First-principles data

Compound & Space group & System & Theory & Remark & Result & observed \\
\hline
Sr4Y3Sc5O16 & Pm & - & DFT (r2SCAN) & - & ρ 4.904 g/cm^3; mean nearest-neighbour distance 2.195 Å; lattice parameter along the a axis 9.860 Å; cell length b 3.273 Å; c-axis lattice parameter 11.52 Å; lattice angle β of the conventional cell 90.41 degrees & - \\
wurtzite-derived Mg2PN3 & - & -1% biaxial strain in the (100) plane & DFT-PBEsol & - & mean atomic volume 10.7 Å3/atom & unstrained Mg2PN3 (Cmc21): volume 10.87 Å³/atom (diffraction) \\
Al2GaN2As & P21, no. 4 & - & N12 & - & mean atomic volume 13.4 Å3/atom & - \\
AlGa2AsSb2 & I-4m2, no. 119 & -2% uniaxial strain along [110] & PET-OMat-S (machine-learned potential) & without LO-TO splitting & ω_max(Γ) 244 cm-1 & - \\
IrRu4Nb3 & I4/mmm, no. 139 & - & DFT-PBEsol & - & K_0 265 GPa & - \\
SnAu2Br6 & R-3, no. 148 & at 4 GPa & HSE06+D3 & - & calculated band gap 1.44 eV & - \\
ScAl3N4 & P3m1 & -1% biaxial strain in the (0001) plane & mTASK & - & calculated min. direct gap 4.254 eV & - \\
AuB4 & R-3m, no. 166 & - & DFT-PBEsol & - & formation energy from the elements 0.51 eV per atom & - \\
Cr2La2O3Se2 & I4/mmm, no. 139 & - & PBEsol+U & not the ground state & net magnetic moment μ 0.89 μB per atom & - \\
In5NP3As & Imm2, no. 44 & - & DFT-PBEsol & - & K_0 72 GPa & - \\
FeIr2Rh & I-4m2 & at 4 GPa & DFT-PBEsol & - & minimum optical phonon frequency ω_min at the Γ point (imaginary modes negative) 143.1 cm-1 & - \\
SnGeO2 & P4/nmm, no. 129 & -1% uniaxial strain along [100] & r2SCAN+rVV10 & - & mean atomic volume 15.4 Å3/atom & - \\
NbVPt8 & Cmmm & - & r2SCAN+D3(BJ) & - & N(E) within ~0.2 eV of E_F 0.922 states/eV per atom & - \\
SnPbO3 & R-3, no. 148 & at 3 GPa & DFT (r2SCAN) & - & mean atomic volume 15.7 Å3/atom & SnPbO3 (Fd-3m) at ambient pressure: volume 15.39 Å³/atom (diffraction) \\
Ga2PSb & Pmc21, no. 26 & - & r2SCAN0 & - & calculated min. direct gap 1.707 eV & - \\
Al4CS2O2 & Cmc21, no. 36 & - & DFT (r2SCAN) & - & mean atomic volume 16.3 Å3/atom & - \\
RuCrTa2 & Fm-3m, no. 225 & - & hybrid DFT (HSE06) & - & mean atomic volume 15.1 Å3/atom & - \\
rock-salt HfN & - & - & DFT (LDA) & - & N(E) within ~0.2 eV of E_F 0.287 states/eV per atom; mean carrier speed at the Fermi energy 11.38 10⁵ m/s & - \\
PbB2ZrS3O3 & P1, no. 1 & - & DFT (r2SCAN) & - & mean atomic volume 17.3 Å3/atom & - \\
CsGeSbI6 & P312, no. 149 & at 4 GPa & MACE-MPA-0 (machine-learned potential) & without LO-TO splitting & ω_max(Γ) 182 cm-1 & - \\
PtZnSi & F-43m & - & r2SCAN+rVV10 & - & mean atomic volume 16.1 Å3/atom & - \\
Nb2WTaS8 & P3m1, no. 156 & - & PBEsol+SOC & - & N(E) within ~0.4 eV of E_F 0.523 states/eV per atom & - \\
CdCaBaSb2 & Cmc21, no. 36 & - & DFT-PBEsol & without LO-TO splitting & ω_max(Γ) 215 cm-1 & - \\
PbCaO3 & C2/m, no. 12 & - & DFT (r2SCAN) & without LO-TO splitting & ω_max(Γ) 628 cm-1 & - \\